Simulation summary

WMo3N2 (Imm2) was studied in PBE, where its average DOS within approximately ±0.4 eV of the Fermi level equals 0.579 states/eV per atom.

Te4WZr (P21/m, no. 11) (cell parameters taken from WMoTe4) was studied in optB88-vdW, where its average DOS within approximately ±0.4 eV of the Fermi level equals 0.383 states/eV per atom.

Co3NiSi8 (C2/m, no. 12) (biaxial ε_∥ = +3%, (100) plane) was studied in PBE, where its average DOS within approximately ±0.4 eV of the Fermi level equals 0.315 states/eV per atom, its strain energy equals 23.32 meV per atom and its mean biaxial stress (tension positive) equals 9.081 GPa.

Within PBE, Fe3La2Ru3Si4 (P2/m, no. 10) (uniaxial [010] strain of -1.5%) is found to have an average DOS within approximately ±0.4 eV of the Fermi level of 0.836 states/eV per atom, a spin polarization near the Fermi level of -44.26 %, a maximum local spin moment of 1.553 μ_B and a uniaxial stress σ (positive in tension) of -1.873 GPa.

Within LDA, IIn2P (P3m1, no. 156) is found to have an average DOS within approximately ±0.4 eV of the Fermi level of 0.213 states/eV per atom.

Te2W (Pmn21, no. 31) (biaxial ε_∥ = -2.4%, (001) plane) was studied in MS2, where its average DOS within approximately ±0.4 eV of the Fermi level equals 0.228 states/eV per atom.

O5Ti3 (C2/m, no. 12) (biaxial ε_∥ = -1%, (100) plane) was studied in PBE (remark: doubtful), where its average DOS within approximately ±0.4 eV of the Fermi level equals 0.391 states/eV per atom.

Within PBEsol, BrMn2P (Cm, no. 8) (uniaxial [100] strain of -2%) is found to have an average DOS within approximately ±0.4 eV of the Fermi level of 0.428 states/eV per atom and a maximum local spin moment of 3.684 μ_B.

Within r²SCAN, PdFe2Pt4Ni5 (Pmm2) is found to have an average DOS within approximately ±0.4 eV of the Fermi level of 0.709 states/eV per atom, a spin polarization near the Fermi level of -56.44 % and a maximum local spin moment of 3.297 μ_B.

Within PBEsol, CuFeV2O7 (C2) (+0.8% biaxial strain in the (010) plane) is found to have an average DOS within approximately ±0.4 eV of the Fermi level of 0.464 states/eV per atom, a spin polarization near the Fermi level of -55.11 %, a maximum local spin moment of 3.783 μ_B, a strain energy of 0.398 meV per atom and a mean biaxial stress (tension positive) of 1.059 GPa.

Ge8PdY4 (Pmm2, no. 25) (at p = 5 GPa) was studied in LDA+SOC, where its average DOS within approximately ±0.4 eV of the Fermi level equals 0.367 states/eV per atom.

Al2BiLa3O9 (P4/mmm, no. 123) was studied in PW91 (remark: doubtful), where its average DOS within approximately ±0.4 eV of the Fermi level equals 0.292 states/eV per atom.

Within revTPSS, CuMnSb (I-4m2) is found to have an average DOS within approximately ±0.4 eV of the Fermi level of 0.340 states/eV per atom and a maximum local spin moment of 3.895 μ_B. When CuMnSb (F-43m) is measured, the ordered moment is 3.8 μB (single crystal, for Mn, single-crystal neutron diffraction at low temperature).

N2NbTa (P3m1, no. 156) was studied in r²SCAN, where its average DOS within approximately ±0.4 eV of the Fermi level equals 0.248 states/eV per atom.

CMo3N5Nb3 (P3m1, no. 156) was studied in AM05, where its average DOS within approximately ±0.4 eV of the Fermi level equals 0.585 states/eV per atom and its maximum local spin moment equals 0.008 μ_B.

WTaSe4 (P-3m1) (on the lattice of WTaS4) was studied in LDA, where its average DOS within approximately ±0.4 eV of the Fermi level equals 0.366 states/eV per atom.